* zirconium tin phosphide Zr5Sn3P (P63/mcm), (10-10) face: r2SCAN surface energy γ 1.58 J/m^2
* CuInGeS4 (I-4): r²SCAN+rVV10 density 4.25 g/cm3, E_hull (compound itself excluded from the hull) 5 meV per atom, cohesive energy (E_coh) 3.85 eV/atom; vs measured: CuInGeS4 (tetragonal): density = 4.02 g/cm³ (directly measured density)
* HfNb2Re (Fm-3m): r2SCAN shear modulus G 66 GPa, Young's modulus (Y) 178 GPa
* NaAlSeS (I212121): r2SCAN density 2.77 g/cm3, cohesive energy (E_coh) 3.86 eV/atom
* bixbyite In2O3 (Ia-3), C_i: a hydrogen-like model (on r²SCAN's band mass) (remark: a hydrogen-like estimate) position of the defect's donor level below E_CBM 0.03 eV
* Ca4Nb6O19 (I23): r²SCAN+rVV10 mean atomic volume 13.4 Å3/atom
* Sr16FeSc7W8O48 (P-1): r²SCAN+U heat of formation -3.12 eV/atom
* ordered Ga1.75Al0.25O3 (P-1), F_i: r²SCAN, against HSE06's band edges position of the defect's donor level below E_CBM 2.58 eV, acceptor level position above Ev 1.80 eV, energy separation between the deepest defect level and the nearest band edge 1.80 eV
* ScGeSi(010) slab (Cmcm): r2SCAN work function Φ 4.59 eV
* BaCoSiO4 (P63): r²SCAN+U mean atomic volume 14.9 Å3/atom
* sylvanite (AgAuTe4): HSE06 with spin-orbit coupling theoretical energy gap 0.00 eV; vs measured: band gap = 0 eV (metallic, no gap)
* alpha-Pa: r2SCAN shear modulus G 47 GPa, Young's modulus (Y) 121 GPa
* TiGeO4 (P-421m): r2SCAN bulk elastic modulus 243 GPa
* rock-salt PbSe (Fm-3m), NM calculation: r²SCAN+rVV10 density 8.21 g/cm3, cohesive energy (E_coh) 3.57 eV/atom; vs measured: PbSe (Fm-3m): cohesive energy = 523 kJ/mol (heats of formation); PbSe (clausthalite, Fm-3m): density = 8.1 g/cm³ (288 K)
* AgGa(SO4)2 (C2/m): r²SCANh mean atomic volume 12.3 Å3/atom
* titanium fluoride TiF3 (C2/c): r²SCAN+U heat of formation -3.68 eV/atom; vs measured: TiF3 (R-3c): formation enthalpy = -1412.1 kJ/mol (298 K)
* hafnium zirconium antimonide HfZrSb (Pnma), (001) face: r2SCAN work function Φ 3.93 eV
* ruthenium phosphide Ru2P (Pnma), (100) face: r2SCAN work function Φ 4.81 eV
* FeB (Cmcm), (111) surface: RPBE DFT-RPBE adsorption energy E_ads of H -0.185 eV, RPBE adsorption energy of CO -1.22 eV, E_ads(H) − E_ads(CO) (RPBE) 1.04 eV
* Mg24CdZn7Te32 (P-43m): HSEsol mean atomic volume 32.0 Å3/atom
* Cu6TaVS8 (P-4m2): HSE06 magnetization M 0.00 μB per atom
* NiPt4Zn3 intermetallic (I4/mmm): r2SCAN bulk elastic modulus 205 GPa
* Pb3ZnNb2O9 (Cm), (010) surface: r2SCAN surface energy γ 0.82 J/m^2
* USc2Ni9 intermetallic (R-3m): r2SCAN average energy of a set of vacancies 1.39 eV
* PrLuO3 (Pnma), (100) surface: r2SCAN (remark: about 0.3 eV more on a face of like energy; 4f levels left out) E_vac − E_CBM (semilocal DFT) 0.67 eV, semi-local DFT ionization potential (IP) 5.70 eV
* NaCl-type SnSe: r²SCAN+rVV10 density 6.13 g/cm3, E_hull (compound itself excluded from the hull) 40 meV per atom, cohesive energy (E_coh) 3.52 eV/atom, DOS at the Fermi level 0.01 per eV per atom; vs measured: SnSe (Pnma): density = 6.18 g/cm³ (theoretical (fully dense) density), cohesive energy = 619 kJ/mol, or 3.21 eV per atom (heats of formation)
* Pr2InTe (Cmcm), (010) surface: r²SCAN+rVV10 surface energy γ 0.54 J/m^2
* barium platinum silicide BaPt5Si2 (Immm), (110) face: r2SCAN surface energy γ 1.10 J/m^2
* zirconium thallium carbide Zr3TlC (Cmcm): r2SCAN elongation of the crystal's equilibrium form 1.09, flatness of the crystal's equilibrium form 1.171, surface area fraction of the dominant form on the equilibrium crystal shape 28 %, weighted surface energy of the Wulff shape 1.75 J/m^2, formation energy of a 5-nanometer particle -0.335 eV/atom, sphericity (Wulff construction) 0.94
* TiV5C6 (C2/m): r2SCAN shear modulus G 221 GPa, Young's modulus (Y) 535 GPa
* LaMg6Ag4 (P-6m2): r2SCAN magnetization M 0.00 μB per atom
* MnSiO3 clinopyroxene: r²SCAN+U bulk elastic modulus 83 GPa; vs measured: bulk modulus = 102 GPa (clinopyroxene P21/c)